DFT results

- 1T-Gd2CCl2 in P-3m1: HISS computed energy band gap 1.3 eV [measured: band gap 0.39 eV (layered trigonal MXene-type, powder, UV-vis-NIR diffuse reflectance)]
- C18H14O2Se2 in P-1, +3% biaxial strain in the (001) plane, other dimensions held: r2SCAN50 computed minimum direct band gap 4.110 eV
- LaCoH6 in R-3m: GGA-PBEsol volume per atom 8 Å³/atom
- Zr2SSe3 in Cm: r2SCAN+D3(BJ) mean Zr-site bond distance (CN = 4) 2.686 angstrom
- Ba2Cd2Sb2O in I4/mmm: r²SCAN DOS within ~0.2 eV of E_F 0.180 states/eV per atom
- WReSeS3, nanosheet, -2% uniaxial strain along a shortest lattice vector: TASK computed energy band gap 0.0 eV
- NiAs-type CrS, on the lattice of NbS: PET-OMat-S (machine-learned potential) G_VRH 36.78 GPa, E_VRH 49.65 GPa, elastic stiffness coefficient c11 71.49 GPa, elastic stiffness coefficient c12 -23.98 GPa, elastic stiffness coefficient c13 -26.30 GPa, elastic stiffness coefficient c33 102.8 GPa
- Cu3In2Ge in Amm2: vdW-DF-C09 computed energy band gap 0.0 eV
- Co3Ni in P-6m2, at 8 GPa: GGA-PBEsol lattice parameter a 2.427 angstrom, c 7.865 angstrom, mass per unit volume 9.749 g/cm^3, mean NN distance 2.409 angstrom, shortest Co–neighbor distance in the first coordination shell 2.405 angstrom, largest Co–ligand distance in the first coordination shell 2.427 angstrom
- AgNCO in Cmcm: LDA volume per atom 13 Å³/atom
- Zn3Sn3Se4Te2 in C2/m: rMS-RPBEl (remark: doubtful: it includes the strain energy of another functional's geometry) heat of formation -0.2 eV/atom
- MgC2 in P4_2/mnm: GGA-PBEsol average electron effective mass 0.43 m_0
- PuAl3 in Pm-3m, +3% biaxial strain in the (001) plane: mBEEF volume per atom 19 Å³/atom
- C28H22O2S4 in P21/c, at 1 GPa: DD-r2SCANH computed energy band gap 1.9 eV
- Ni12AlP3 in P4/mmm, +0.8% biaxial strain in the (100) plane: r²SCAN volume per atom 11 Å³/atom
- In4P2BiSb in Pmm2, -1.5% uniaxial strain along [100]: HSE computed energy band gap 0.0 eV
- IrSn4 in Ccce, -1.2% biaxial strain in the (010) plane: r²SCAN strain energy E_s 3.399 meV/atom, mean in-plane stress (negative in compression) -1.979 GPa
- Li2HgSiSeTe3 in P1: GGA-PBEsol computed minimum direct band gap 0.931 eV
- ScOBr in Pmmn: r2SCAN+D3(BJ) compression modulus 38 GPa
- C10H6Cl2AgI4N2 in P-1: r2SCAN+D3(BJ) mass per unit volume 3.114 g/cm^3, mean NN distance 1.463 angstrom, lattice parameter a 6.675 angstrom, b lattice parameter 8.661 angstrom, c 8.922 angstrom, mean Ag-site bond distance (CN = 2) 2.186 angstrom
- TiAlMo5 in Fmm2, at 6 GPa: r²SCAN volume per atom 15 Å³/atom
- Nb5Te2 in I4/mmm, -2% biaxial strain in the (001) plane: r2SCAN+D3(BJ) lattice parameter a 3.371 angstrom, c 25.08 angstrom, mass per unit volume 8.388 g/cm^3, mean NN distance 2.844 angstrom, shortest Te–neighbor distance in the first coordination shell 2.834 angstrom, largest Te–ligand distance in the first coordination shell 3.371 angstrom
- Sr4Hf4O11 in Amm2: r²SCAN (remark: doubtful: two programs disagree under PBEsol) heat of formation -3.6 eV/atom
- Sr2FeNbO6 in Fm-3m: GGA-PBEsol heat of formation -2.6 eV/atom
- AlBiSe in Cmc21: vdW-DF2 DOS within ~0.2 eV of E_F 0.161 states/eV per atom
- Fe2CoNi3 in P2/m: optPBE-vdW heat of formation 0.0 eV/atom
- BiP in C2/m, at 0.5 GPa: r²SCAN (remark: doubtful) ⟨v_F⟩ 10.15 10⁵ m/s
- Ta3In2Te6 in R32: HSE DOS within ~0.4 eV of E_F 0.342 states/eV per atom
- RuCuAl2 in Imm2: GGA-PBEsol volume per atom 13 Å³/atom
- TaMo3SSe7 in Pm: GGA-PBEsol (remark: doubtful: it includes the strain energy of another functional's geometry) heat of formation -0.8 eV/atom
- CdZr3O in Cmcm: HSE DOS within ~0.2 eV of E_F 0.418 states/eV per atom
- K2NiF4-type Rb2NiF4, spins 120° spiral: WC maximum atom-resolved spin moment 1.691 Bohr magnetons, relative energy E_rel (ferromagnetic start = 0) 0.018 meV per Ni atom